Simulation summary

Crystal & Space group & Case & Method & Remark & Result & experiment \\
\hline
HgSb2Se2Cl2 & C2/m & +0.8% biaxial strain parallel to (001) & DFT (PBEsol) & doubtful & average electronic part of the relative permittivity 11.31; directionally averaged long-wavelength refractive index 3.363 & - \\
CsMg4P2As & P4/mmm & - & DFT (PBEsol) & doubtful & average electronic part of the relative permittivity 7.035; directionally averaged long-wavelength refractive index 2.652 & - \\
Sc2AlGaW2O12 & P-3 & - & r2SCAN+D3(BJ)-ATM & - & average electronic part of the relative permittivity 5.035; directionally averaged long-wavelength refractive index 2.244; birefringence n∥ − n⊥ relative to the optic axis -0.210 & - \\
NaK2OCl & P4/mbm & - & DFT-LDA & doubtful & average electronic part of the relative permittivity 2.931; directionally averaged long-wavelength refractive index 1.712 & - \\
LiClF4 & I-4 & - & r2SCAN+D3(BJ)-ATM & - & average electronic part of the relative permittivity 2.288; directionally averaged long-wavelength refractive index 1.513; birefringence n∥ − n⊥ relative to the optic axis -0.311 & - \\
Sc4Se3STe2 & C2 & - & EV93 & doubtful & average electronic part of the relative permittivity 9.963; directionally averaged long-wavelength refractive index 3.156 & - \\
CaInAlCl6 & P312 & - & r2SCAN meta-GGA & - & average electronic part of the relative permittivity 2.988; directionally averaged long-wavelength refractive index 1.729; birefringence n∥ − n⊥ relative to the optic axis 0.003 & - \\
BeMgZn2Te4 & P-42m & - & r2SCAN+D3(BJ)-ATM & - & average electronic part of the relative permittivity 6.834; directionally averaged long-wavelength refractive index 2.614; birefringence n∥ − n⊥ relative to the optic axis 0.000 & - \\
SrHN & Cmcm & - & r2SCAN+D3(BJ) & - & average electronic part of the relative permittivity 4.009; directionally averaged long-wavelength refractive index 2.002 & - \\
KBeAs & P-6m2 & - & DFT (PBEsol) & doubtful & average electronic part of the relative permittivity 6.969; orientation-averaged phonon thermal conductivity at 300 K 12.15 W m⁻¹ K⁻¹; phonon thermal conductivity perpendicular to the c-axis at 300 K 16.43 W m⁻¹ K⁻¹; lattice thermal conductivity parallel to c (300 K) 3.593 W m⁻¹ K⁻¹; directionally averaged lattice thermal conductivity at 300 K without isotope scattering 12.39 W m⁻¹ K⁻¹; directionally averaged long-wavelength refractive index 2.640 & - \\
CsK4H5 & C2/m & - & DFT (PBEsol) & - & average electronic part of the relative permittivity 2.976; directionally averaged long-wavelength refractive index 1.725 & - \\
BaMgZnSe3 & Cmcm & - & r2SCAN meta-GGA & - & average electronic part of the relative permittivity 5.746; directionally averaged long-wavelength refractive index 2.397 & - \\
TlGaAl3As5 & Imm2 & - & r2SCAN meta-GGA & doubtful & average electronic part of the relative permittivity 10.88; directionally averaged long-wavelength refractive index 3.298 & - \\
CsLaZnTe3 & Cmcm & - & DFT (PBEsol) & - & average electronic part of the relative permittivity 6.586; directionally averaged long-wavelength refractive index 2.566 & - \\
rutile TiO2 & - & - & DFT-LDA & - & average electronic part of the relative permittivity 8.097; directionally averaged long-wavelength refractive index 2.845; birefringence n∥ − n⊥ relative to the optic axis 0.262 & electronic permittivity = 6.34 (average over crystal directions), refractive index = 2.616 (rutile, at 589 nm, lower of two principal indices), size of the birefringence = 0.287 (rutile, visible) \\
orthorhombic BaSi2 & - & +1.6% (010) biaxial strain, out-of-plane dimension fixed & DFT (PBEsol) & doubtful & average electronic part of the relative permittivity 13.18; directionally averaged long-wavelength refractive index 3.631 & - \\
KTlO2 & P-3m1 & - & DFT (PBEsol) & doubtful & average electronic part of the relative permittivity 4.888; directionally averaged long-wavelength refractive index 2.211 & - \\
Ga2Y3N5 & R3m & - & DFT (PBEsol) & doubtful & average electronic part of the relative permittivity 7.478; directionally averaged long-wavelength refractive index 2.735 & - \\
LaYCu2S4 & P-3m1 & - & DFT (PBEsol) & - & average electronic part of the relative permittivity 5.743; directionally averaged long-wavelength refractive index 2.397; birefringence n∥ − n⊥ relative to the optic axis 0.226 & - \\
Cs2Na2HgP2 & R-3m & - & BLYP+D3(BJ) & doubtful & average electronic part of the relative permittivity 5.567; directionally averaged long-wavelength refractive index 2.360 & - \\
BaAu2SiTe3Se & P1 & - & r2SCAN+D3(BJ)-ATM & doubtful & average electronic part of the relative permittivity 7.629; directionally averaged long-wavelength refractive index 2.762 & - \\
MgCaO2 & R-3m & -0.8% biaxial strain parallel to (0001) & EV93 & - & average electronic part of the relative permittivity 3.483; directionally averaged long-wavelength refractive index 1.866; birefringence n∥ − n⊥ relative to the optic axis 0.004 & - \\
K2Li4LaAcAs4 & C2/m & -0.5% biaxial strain parallel to (001) & r2SCAN meta-GGA & doubtful & average electronic part of the relative permittivity 7.736; directionally averaged long-wavelength refractive index 2.781 & - \\
Sr2CaSbBrCl2 & P4/mmm & - & r2SCAN meta-GGA & - & average electronic part of the relative permittivity 4.047; directionally averaged long-wavelength refractive index 2.012 & - \\